Calculated properties

MgZnTe2 [P3m1]
functional: PBE+D3
cell volume per atom: 30.7 A^3/atom

ReMo₂TiS₈ [P6̄m2]
functional: LDA
cell volume per atom: 17.0 A^3/atom

In₃PAs₂ [P3m1], ordered, space group P3m1, 33% unlike pairs
functional: GFN1-xTB (tight binding)
cell volume per atom: 27.5 A^3/atom

W3MoTe8 [Pm], +3% biaxial strain in the (001) plane
functional: PBE+D3(BJ)
cell volume per atom: 25.3 A^3/atom

Cd₂SnF₆ [Cmcm]
functional: GGA-PBE
cell volume per atom: 14.8 A^3/atom

AuAsF₄ [Cmmm]
functional: GGA-PBE
cell volume per atom: 17.8 A^3/atom

BaFe2P2I2 [Immm], +0.5% uniaxial strain along [100]
functional: MACE-MPA-0 (machine-learned potential)
remark: doubtful: it relaxed to a cell whose proportions differ from the given one's by over 8%
cell volume per atom: 30.2 A^3/atom

PbSnGe₂ [R3m]
functional: PET-OMat-S (machine-learned potential)
cell volume per atom: 31.8 A^3/atom

Ti₂NbHfO₈ [P422], biaxially strained by -2.4% in the (100) plane
functional: SevenNet-0 (machine-learned potential)
remark: doubtful: the cells may differ in a second way, such as a distortion that only some of them made, so their differences needn't come from the stated change
cell volume per atom: 10.4 A^3/atom

Se [P3121], +3% biaxial strain in the (0001) plane
functional: LDA
cell volume per atom: 23.7 A^3/atom
measured: unstrained Se (P3121): volume = 27.26 Å³/atom (diffraction)

GaYScN₃ [Cm]
functional: SevenNet-l3i5 (machine-learned potential)
cell volume per atom: 14.4 A^3/atom

ordered PbHf₀.₅Ti₀.₅O₃ [P4/mmm]
functional: GGA-PBE
cell volume per atom: 13.5 A^3/atom

Cu3VI6O18 [P-1]
functional: PBE+U
cell volume per atom: 15.7 A^3/atom

Ni₂PdPt₃Co₂ [Pmm2]
functional: GGA-PBE
cell volume per atom: 13.4 A^3/atom

ordered W₀.₆Mo₀.₄ [C2/m], biaxially strained by +0.8% in the (001) plane
functional: PET-OMat-S (machine-learned potential)
cell volume per atom: 16.2 A^3/atom

ordered Zr₀.₅Ti₀.₅O₂ [Pmmm], +1% axial strain in the [001] direction
functional: r²SCAN
cell volume per atom: 11.8 A^3/atom